triclinic Bi2 Ir1 Se5 (P-1) by r²SCAN+rVV10 -> volume per atom 27 Å³/atom
m-GaTe by r2SCAN -> volume per atom 32 Å³/atom; vs experiment: volume = 29.94 Å³/atom (diffraction)
orthorhombic Ag1 B2 Fe2 Ni3 O10 (Pbam) by r²SCAN+U -> volume per atom 10 Å³/atom
monoclinic O1 S1 (P21) by r²SCAN+rVV10 -> volume per atom 20 Å³/atom
orthorhombic Fe3 S1 Se2 (Pmmn) by r2SCAN -> volume per atom 21 Å³/atom
cubic C1 In3 (Pm-3m) by r2SCAN -> volume per atom 27 Å³/atom
orthorhombic Cd1 Ir1 Th2 (Cmcm) by r2SCAN -> volume per atom 27 Å³/atom
orthorhombic Au1 Sn2 (Cmce), spin-paired calculation by r2SCAN -> volume per atom 25 Å³/atom; vs experiment: Au1 Sn2 (Pbca): volume = 23.72 Å³/atom (diffraction)
MoCrAl2Ge2 (P3112) by r2SCAN -> volume per atom 15 Å³/atom
TaPt2B (P-3m1) by r2SCAN -> volume per atom 14 Å³/atom
Bi4Tc3O12 (Aea2) by HSE06 -> volume per atom 13 Å³/atom
triclinic Fe4 Li5 O16 P3 Si1 (P1) by r²SCAN+U -> volume per atom 12 Å³/atom